α-Fe | GGA-PBEsol | volume: 10.8 Å³ per atom [experiment: volume 11.64 Å³/atom (10 K, diffraction)]
Al2 N2 Ta1 Ti3 (P-3m1, #164), ordered P-3m1 structure with 0% unlike-atom pairs | GGA-PBEsol | volume: 13.0 Å³ per atom
Co1 Sb1 Ti2 (P2_1/m, #11) | HSE | volume: 16.8 Å³ per atom
LaLuO3 (P3m1), +1.6% biaxial strain in the (11-20) plane | r²SCAN | volume: 14.8 Å³ per atom